AuBr in P42/ncm was studied in PET-OMat-S+D3(BJ) (machine-learned potential), where its cell volume per atom equals 27 Å³/atom. Experimentally, it has a volume of 28.02 Å³/atom (diffraction). Within HSE06+D3(BJ), a neutral Ga vacancy in In2GaAlN4 in Pm (32-atom cell) (remark: doubtful) is found to have a calculated widest band gap in the vicinity of the Fermi level of 0.708 eV and a calculated E_gap (HOMO-LUMO) of 0.708 eV. In(Mg) in MgScB4 in Pmmm, #47 (1 in 4) was studied in PBEsol, where its substitution energy equals 1.9 eV. Sn2GeSTe2 in P3m1, #156 was studied in PBEsol, where its lowest zone-center optical phonon frequency (negative if imaginary) equals 55.20 cm⁻¹. BeCd4Zn3Te8 in Pm, #6 was studied in LDA, where its a-axis lattice constant equals 7.533 Å, its lattice parameter b equals 4.318 Å and its unit cell dimension c equals 14.29 Å. Within LDA, FeGa in Pm-3m, #221 is found to have a magnetization M of 0.3 Bohr magnetons per atom. WTiO4 in Pmma, #51 was studied in PBEsol, where its formation energy equals -2.5 eV/atom. ZrTa2 in I4/mmm, #139 was studied in PET-MAD-S 1.6 (machine-learned potential), where its cell volume per atom equals 20 Å³/atom. Ga(As)^0 in cubic gallium arsenide (32-atom cell, Ga-rich) was studied in PBEsol, where its E_form equals 1.5 eV. a B1 indium phosphide(001) slab (13.8 Å film) was studied in LDA (remark: doubtful: it includes the strain energy of another functional's geometry), where its surface formation energy equals 0.6 J/m2. As measured, InP (F-43m) has a surface energy of 0.86 J/m² (single crystal, (110) face, indentation bend fracture). Within PBE+D3(BJ), a sheet of BiSbSeTe2 in R3m (1 layer) is found to have a cleavage energy Ecl of 0.5 J/m2. Within PBE, Mo(Ru)^0 in MoRu in P-6m2, #187 (36-atom cell) is found to have an electronic DOS in a window of about ±0.4 eV centered on the Fermi energy of 1.017 states/eV per atom. Hf(Zr) in hexagonal close-packed zirconium (1 in 36) was studied in LDA, where its a-axis lattice constant equals 3.155 Å, its unit cell dimension c equals 5.069 Å, its doped-site bond distance d_avg, averaged over the 12 nearest neighbours equals 3.127 Å and its volumetric strain based on volume per atom equals -0.102 %. A two-dimensional crystal of Sb4Se3Te3 in C2/m, #12 (1 layer) was studied in PBE+D3, where its IP equals 4.9 eV. Within MACE-MPA-0 (machine-learned potential), TaWCN in Cm is found to have a formation energy of -0.4 eV/atom. AuAg in R-3m, #166 was studied in WC, where its electronic DOS in a window of about ±0.2 eV centered on the Fermi energy equals 0.292 states/eV per atom and its Fermi-surface average of vF equals 13.07 10⁵ m/s.